Simulation summary

CoPtAgCu in Pmm2 by HSE06 → volume 14.6 Å³ per atom
LaTaO4 in Cmc21 by PBEsol → volume 13.5 Å³ per atom [lab value: volume 13.63 Å³/atom (diffraction)]
FeSi-type RuSi in P213, +0.8% uniaxial strain along [110] by HSE06 → calculated band gap 0.72 eV [lab value: unstrained RuSi (P213): band gap 0.26 eV (electrical transport)]
Pb2RaP2 in P-3m1 by r2SCAN → volume 32.4 Å³ per atom
chalcostibite CuSbS2, at 4.5 GPa by r2SCAN → mean electron mass 1.10 electron masses
PdCo2Fe9 in P4/mmm by PBEsol → net moment 2.24 μB per atom
Al3Sc2SiGe in P-1, +3% biaxial strain in the (001) plane by r2SCAN → volume 18.0 Å³ per atom
CuRhCa3 in P2_1/m, -0.8% biaxial strain in the (100) plane by PBEsol → energy relative to the unstrained cell 0.839 meV/atom, mean in-plane stress, positive in tension -0.605 GPa
AlAu6 in R-3 by optB86b-vdW → energy of formation -0.09 eV per atom
CdSn3O4 in R-3m by vdW-DF (remark: doubtful: it includes the strain energy of another functional's geometry) → energy of formation -0.98 eV per atom
Pd3V in Pm-3m, -1% biaxial strain in the (001) plane by r²SCAN-L (remark: doubtful) → mean Fermi velocity 2.495 10⁵ m/s
Zr2N2O in I4/mmm by PBEsol → volume 17.6 Å³ per atom
IrFeMn4Ta2 in Pm by r2SCAN (remark: not the ground state) → density of states within about 0.2 eV of the Fermi level 0.721 states/eV per atom, spin polarisation near the Fermi level -19.30 %, largest spin moment on one atom 3.545 μB
MoRuCo in P21/m by PBEsol → bulk modulus 299 GPa
CuAu-ordered InCuS2, -1.6% biaxial strain in the (001) plane by HSE06 → onset of strong absorption (10 per μm) 2.985 eV, reflectance at 589 nm 19.87 %, refractive index at 589 nm 2.598, extinction coefficient at 589 nm 0.154, refractive index at 193 nm 2.437, extinction coefficient at 193 nm 1.337 [lab value: unstrained InCuS2 (chalcopyrite, I-42d): refractive index 2.6]
NbCu2 in Immm by PET-OMat-S (machine-learned potential) (remark: doubtful: it relaxed to a cell whose proportions differ from the given one's by over 8%) → bulk modulus 160 GPa